{"compound": "ScAuGe", "space_group": "P63mc", "method": "TPSS", "volume [Å³ per atom]": 18.6, "observed": "volume = 18.34 Å³/atom (diffraction)"}
{"compound": "monoclinic LaYLu2O6", "space_group": "Pm", "method": "PBE", "lattice parameter a [angstrom]": 5.925, "b [angstrom]": 3.664, "unit-cell parameter c [angstrom]": 6.543, "density [g/cm^3]": 7.879, "mean nearest-neighbor separation [angstrom]": 2.253, "β angle of the conventional unit cell [°]": 91.04}
{"compound": "hexagonal Sb2GaP3", "space_group": "P-6m2", "method": "MACE-MPA-0 (machine-learned potential)", "formation enthalpy [eV/atom]": 0.20}
{"compound": "tetragonal ordered Sn0.0625Ge0.0625Si0.875", "space_group": "P-42m", "method": "SCAN", "theoretical lowest direct band-gap energy E_dir [eV]": 0.521}
{"compound": "orthorhombic TiTa2NbAl8", "space_group": "Imm2", "method": "PBEsol", "density of electronic states g(E) within roughly 0.4 eV on either side of the Fermi level [states/eV per atom]": 0.459}
{"compound": "Pb7S4Se3", "space_group": "R-3m", "system": "-2% uniaxial strain along [11-20]", "method": "PBEsol", "theoretical bandgap energy [eV]": 0.00}
{"compound": "rhombohedral Ti3NbC4", "space_group": "R-3m", "method": "MACE-MPA-0 (machine-learned potential)", "formation enthalpy [eV/atom]": -0.81}
{"compound": "HfTiS2Se2", "system": "atomically thin sheet", "method": "PBEsol", "E_vac − E_F [eV]": 5.47}
{"compound": "monoclinic Be5Fe2Al4", "space_group": "C2/m", "system": "+2.4% equibiaxial strain in (001), other strain components zero", "method": "PBE", "density of electronic states g(E) within roughly 0.4 eV on either side of the Fermi level [states/eV per atom]": 0.394, "strain energy E_s [meV per atom]": 12.84, "mean in-plane normal stress in the tension-positive convention [GPa]": 7.236}
{"compound": "tetragonal NaBiF2Cl2", "space_group": "P4mm", "method": "SevenNet-l3i5 (machine-learned potential)", "formation enthalpy [eV/atom]": -1.91}
{"compound": "monoclinic AuGaO3", "space_group": "C2/c", "method": "SevenNet-0 (machine-learned potential)", "volume [Å³ per atom]": 12.7}
{"compound": "rhombohedral ordered Sc0.5Ga0.5N", "space_group": "R-3m", "method": "SevenNet-0+D3(BJ) (machine-learned potential)", "lowest zone-center optical phonon frequency (negative if imaginary) [cm⁻¹]": 133.8}
{"compound": "hexagonal Ti5Ge3", "space_group": "P6_3/mcm", "system": "uniaxial strain ε = -2% along [1-100]", "method": "PBE", "density of electronic states g(E) within roughly 0.4 eV on either side of the Fermi level [states/eV per atom]": 0.722}
{"compound": "trigonal VMo7N8", "space_group": "P3m1", "method": "PW91", "density of electronic states g(E) within roughly 0.4 eV on either side of the Fermi level [states/eV per atom]": 0.442}
{"compound": "Cd2SeTe", "space_group": "P3m1", "system": "+1.5% biaxial strain in the (0001) plane", "method": "PBE", "lowest zone-center optical phonon frequency (negative if imaginary) [cm⁻¹]": 30.18}
{"compound": "MgZnSSe", "space_group": "P3m1", "system": "+2.4% biaxial strain in the (0001) plane", "method": "GLLB-SC", "theoretical lowest direct band-gap energy E_dir [eV]": 3.283}
{"compound": "face-centered cubic titanium", "method": "LAK", "elastic stiffness constant C44 [GPa]": 72.27, "direction-averaged ω_p [eV]": 5.111, "direction-averaged resistivity scaling figure of merit (ρ_0λ) [10⁻¹⁶ Ω m²]": 6.918, "VRH Poisson's ratio": 0.320, "longitudinal wave velocity of the polycrystalline aggregate [km s⁻¹]": 6.176, "transverse sound velocity v_t of the polycrystalline aggregate [km s⁻¹]": 3.178, "observed": "Ti (P63/mmc): plasma energy = 2.52 eV (Drude fit by eye to infrared optical constants), Poisson's ratio = 0.345 (polycrystal), longitudinal speed of sound = 6.263 km/s, transverse speed of sound = 3.125 km/s (polycrystal, 295 K)"}
{"compound": "orthorhombic Ce2CoAgIn", "space_group": "Pmc2_1", "method": "MACE-MPA-0 (machine-learned potential)", "formation enthalpy [eV/atom]": -0.29}
{"compound": "orthorhombic B4N3P", "space_group": "Pmm2", "method": "GFN1-xTB (tight binding)", "volume [Å³ per atom]": 7.3}
{"compound": "NiRu", "space_group": "R-3m", "system": "+1.2% biaxial strain in the (0001) plane", "method": "PBEsol", "volume [Å³ per atom]": 12.3}
{"compound": "platinum", "system": "-1.5% biaxial strain parallel to (001)", "method": "PBEsol", "density of electronic states g(E) within roughly 0.2 eV on either side of the Fermi level [states/eV per atom]": 1.854, "Fermi-surface average of v_F [10⁵ m/s]": 4.086}
{"compound": "HfSi3O8", "space_group": "Fmm2", "method": "MACE-MPA-0 (machine-learned potential)", "formation enthalpy [eV/atom]": -3.07}
{"compound": "tetragonal PtNiAl4", "space_group": "I422", "method": "PBE", "volume [Å³ per atom]": 15.3}
{"compound": "HfSnO4", "space_group": "P-4m2", "system": "at 20 GPa", "method": "MACE-MPA-0 (machine-learned potential)", "volume [Å³ per atom]": 10.5}